B2 caesium bromide was studied in DFT (PBEsol), where its ion-clamped dielectric constant equals 3.19. In experiments on it, the electronic permittivity is 2.8. Within BLYP, beta-gallia in #12 is found to have an ion-clamped dielectric constant of 4.23. In the lab, Ga2O3 (C2/m) shows an electronic permittivity of 3.57 (β). Within BLYP, Sr2YNbO6 in P21/c is found to have an ion-clamped dielectric constant of 4.48. orthorhombic copper metagermanate in #51 (structure relaxed with r2SCAN+D4) was studied in hybrid DFT (HSE06) (remark: on the structure from r²SCAN+D4), where its ion-clamped dielectric constant equals 3.47. In experiments on it, the electronic permittivity is 3.5 (along x, axis labelled x in source). zinc-blende ZnS in F-43m was studied in DFT (r2SCAN), where its ion-clamped dielectric constant equals 5.33. Experiment gives ZnS (F-43m) an electronic permittivity of 5.1 (zinc blende). Within BLYP, bismuth telluride iodide (BiTeI) in #156 (remark: it relaxed far from the starting structure) is found to have an ion-clamped dielectric constant of 5.71. In the lab, it shows an electronic permittivity of 19 (in the basal plane). Within revPBE+D3, zinc-blende AlP in F-43m is found to have an ion-clamped dielectric constant of 7.94. In the lab, it shows an electronic permittivity of 7.5 (sphalerite, derived from refractive index measurements). seligmannite AsCuPbS3 was studied in BLYP, where its ion-clamped dielectric constant equals 8.02.